NaRbSe (space group P4/nmm) by r2SCAN+D4 (remark: without LO-TO splitting) => top zone-centre optical mode 201 1/cm
Au2GeSe3 (space group Imm2) by HSE06 (remark: without LO-TO splitting) => top zone-centre optical mode 273 1/cm
B3N2P (space group R32) by GFN1-xTB (tight binding) (remark: without LO-TO splitting) => top zone-centre optical mode 1146 1/cm
tetragonal zircon VBiO4 (space group I41/amd), uniaxial strain ∥ [100]: -0.8% by r2SCAN (remark: without LO-TO splitting) => top zone-centre optical mode 880 1/cm; vs lab value: unstrained VBiO4 (I41/amd): highest zone-centre phonon = 858 cm⁻¹ (Raman)
PbCdSnS3 (space group P3m1) by PBEsol (remark: without LO-TO splitting) => top zone-centre optical mode 242 1/cm
Ga2Fr2P2O (space group C2/m) by r2SCAN+D3(BJ) (remark: without LO-TO splitting) => top zone-centre optical mode 650 1/cm
ZnSr2O2Br2 (space group C2/m) by r2SCAN (remark: without LO-TO splitting) => top zone-centre optical mode 696 1/cm
W2GaCuO6 (space group R3), biaxially strained by +0.8% in the (0001) plane by PBEsol (remark: without LO-TO splitting) => top zone-centre optical mode 634 1/cm
Be2RbF5 (space group C2) by r2SCAN+D4 (remark: without LO-TO splitting) => top zone-centre optical mode 973 1/cm
Ni5Nb (space group F-43m), at p = 4 GPa by HSE06 (remark: without LO-TO splitting) => top zone-centre optical mode 465 1/cm
AlCu2Mg2 (space group Immm) by PBEsol (remark: without LO-TO splitting) => top zone-centre optical mode 354 1/cm
Zn3S2Se (space group Imm2) by r2SCAN (remark: without LO-TO splitting) => top zone-centre optical mode 325 1/cm
RuV3 (space group Immm), using the Nb3Ru cell parameters by PBEsol (remark: without LO-TO splitting) => top zone-centre optical mode 227 1/cm
NiLa2N2 (space group I4/mmm) by LDA (remark: without LO-TO splitting) => top zone-centre optical mode 618 1/cm
InCu3Mg3 (space group R-3m) by PBEsol (remark: without LO-TO splitting) => top zone-centre optical mode 306 1/cm
Cs2GeCl5Br (space group I4mm), +1.6% [110] uniaxial strain, lateral dimensions fixed by PET-OMat-S (machine-learned potential) (remark: without LO-TO splitting) => top zone-centre optical mode 280 1/cm
K4H4TeS3 (space group P1) by r2SCAN (remark: without LO-TO splitting) => top zone-centre optical mode 4267 1/cm
Zn2PAt (space group I-42d) by PET-MAD-S 1.6+D3(BJ) (machine-learned potential) (remark: without LO-TO splitting) => top zone-centre optical mode 397 1/cm
Ag2Te2Se (space group C2/m) by HISS (remark: doubtful: the cell may not be fully relaxed; without LO-TO splitting) => top zone-centre optical mode 218 1/cm
Mo2YLaN6 (space group Amm2), biaxially strained by -0.75% in the (010) plane by r2SCAN (remark: without LO-TO splitting) => top zone-centre optical mode 949 1/cm
BiIn2Ni4Ti4Sb (space group I-4), biaxially strained by -1% in the (001) plane by CHGNet 0.3.0 (machine-learned potential) (remark: without LO-TO splitting) => top zone-centre optical mode 233 1/cm
AlIn4P4As (space group I-4m2), at p = 1 GPa by GFN1-xTB (tight binding) (remark: without LO-TO splitting) => top zone-centre optical mode 383 1/cm
Z phase (CrNbN), uniaxial strain ∥ [001]: +2% by PBEsol (remark: without LO-TO splitting) => top zone-centre optical mode 582 1/cm
CdNa2OTe (space group P4/mmm) by vdW-DF2 (remark: without LO-TO splitting) => top zone-centre optical mode 305 1/cm
ZnPtZr4 (space group Cmmm) by PBEsol (remark: without LO-TO splitting) => top zone-centre optical mode 219 1/cm
NbZrSe4 (space group I-4m2) by PBEsol (remark: without LO-TO splitting) => top zone-centre optical mode 245 1/cm
CuCaBa (space group P4/nmm) by PBEsol (remark: without LO-TO splitting) => top zone-centre optical mode 178 1/cm
MgCd4Se5 (space group I-4m2), using the Cd4MgS5 cell parameters by PBEsol (remark: without LO-TO splitting) => top zone-centre optical mode 350 1/cm
Ga3AlRh4Y2 (space group Amm2) by MACE-MPA-0 (machine-learned potential) (remark: without LO-TO splitting) => top zone-centre optical mode 335 1/cm
GaMnHf (space group I4mm) by PET-OMat-S (machine-learned potential) (remark: without LO-TO splitting) => top zone-centre optical mode 239 1/cm
CuPt2Fe (space group P4/mmm) by HSE06 (remark: without LO-TO splitting) => top zone-centre optical mode 252 1/cm
TaSiP (space group P4/nmm) by rev-vdW-DF2 (remark: without LO-TO splitting) => top zone-centre optical mode 445 1/cm